Simulation summary

| Crystal | Space group | System | experimental value | Method | Remark | Result |
|---|---|---|---|---|---|---|
| AlZr₃C₂ MAX phase | - | In_Zr (6-fold site), 1 of 18 replaced | - | PBEsol | - | substitutional energy 5.4 eV |
| Zn2CuAg12 | Immm | - | - | MACE-MPA-0 (machine-learned potential) | - | GH 21.91 GPa; Young's modulus (Voigt–Reuss–Hill average) 60.35 GPa; ω_max(Γ) of the simulation cell 149.8 cm-1; mixing enthalpy with respect to Immm CuAg₄ and Immm ZnAg₄ -2.863 meV atom⁻¹; Hill-averaged Poisson ratio 0.377; speed of sound (longitudinal, polycrystalline) 3.410 km s⁻¹ |
| MgNi2Si2 | - | (100) film, about 11 Å thick (on the ordered crystal's own axes), with In for the outermost Mg | - | PBEsol | - | work function Φ 4.8 eV |
| GaNi₄Zr₂Sb | P3̄m1 | neutral Va_Ga, 32-atom cell, chemical potentials of the pure elements | - | PBEsol | - | ΔEf 3.5 eV |
| In5Ga3As4Sb4 | P1 | neutral Sb vacancy (site 4 of 4), 32-atom cell | - | HSE06 | - | theoretical electronic gap between occupied and empty levels 0.000 eV |
| Ag8Al3 | C2/m | - | - | r2SCAN+D3(BJ)-ATM+SOC | - | near-Fermi-level density of states (DOS, window half-width ≈ 0.4 eV) 0.257 states/eV per atom |
| zincblende manganese selenide | F4̄3m | - | MnSe (F-43m): band gap 3.4 eV (film) | HSE03 | - | theoretical Eg 1.4 eV |
| tetragonal antiperovskite Li₂HOCl | - | neutral Va_Cl, cell size N_atoms = 40 | - | LDA | - | total spin magnetic moment of the cell 1.002 μ_B; largest on-site spin moment 0.014 μ_B |
| TaW5Au2 | P-4m2 | - | - | r2SCAN+SOC | doubtful: it includes the strain energy of another functional's geometry | mixing enthalpy with respect to Pm3̄n W₃Au and Pm3̄n Ta₃Au -7.251 meV atom⁻¹ |
| PtIr₃ | I4/mmm | (100) surface, film thickness 5.8 Å | - | vdW-DF2 | - | theoretical Eg 0.0 eV |
| AlScY₂O₆ | P2₁/c | La_Y, 1 of 8 replaced | - | PET-OMat-S (machine-learned potential) | - | substitutional energy 0.4 eV |
| Ge₂SnF₈ | C2/m | ultrathin sheet, number of layers: 1 | - | HSE06 | doubtful: it includes the strain energy of another functional's geometry | ΔEf -2.3 eV per atom |
| ordered InAs₀.₄Sb₀.₆ | C2/m | neutral Oᵢ, 30-atom cell, chemical potentials of the pure elements | - | MACE-MPA-0 (machine-learned potential) | - | ΔEf -1.9 eV |
| Ni₃Mg₂P | P6₃/mmc | (101̄0) surface, film thickness 12.7 Å | - | r2SCAN | - | near-Fermi-level density of states (DOS, window half-width ≈ 0.2 eV) 0.580 states/eV per atom |
| Ir₉NbHf₂ | P3̄m1 | - | - | AM05 | - | ΔEf -0.7 eV per atom |
| MoHfN₂ | Pnma | (010) surface, film thickness 7.5 Å | - | HSE06 | doubtful: it includes the strain energy of another functional's geometry | surface energy γ 2.5 J/m² |
| LaKSSe | R3m | - | - | PBEsol | without LO-TO splitting | highest-frequency Γ mode without LO–TO splitting 216 cm-1 |
| RuCoP₂ | P2₁/m | - | - | PBEsol | without LO-TO splitting | highest-frequency Γ mode without LO–TO splitting 438 cm-1 |
| TlCsF₂ | C2/m | (001) surface, film thickness 10.8 Å | - | r2SCAN | - | electron affinity (EA) 1.6 eV |
| CuLaO₃ | Imma | - | - | r2SCAN | - | unit-cell parameter a 5.420 Å; b-axis length 7.668 Å; c lattice constant 5.511 Å |
| In₄Au₃PdZr₄Mg₄ | P4̄3m | - | - | r2SCAN | - | density 8.407 g/cm³; ⟨dNN⟩ 2.949 Å; unit-cell parameter a 6.838 Å; average distance between Pd and its 8 nearest neighbours 2.941 Å; average distance between Au and its 8 nearest neighbours 2.968 Å |
| Hf₄CN₃ | P4/mmm | (110) surface, film thickness 4.5 Å | - | HSE12s | - | theoretical Eg 0.0 eV |
| Al₄InTi₃N₈ | P3m1 | - | - | PBEsol | - | near-Fermi-level density of states (DOS, window half-width ≈ 0.4 eV) 0.408 states/eV per atom; DOS spin polarization near EF 22.22 %; largest on-site spin moment 0.582 μ_B; mixing enthalpy with respect to P3m1 TiAlN₂ and P3m1 InAlN₂ 38.62 meV atom⁻¹ |
| Co₅MoTi₆ | Immm | (001) surface, film thickness 12.6 Å | - | PBEsol | - | work function Φ 4.4 eV |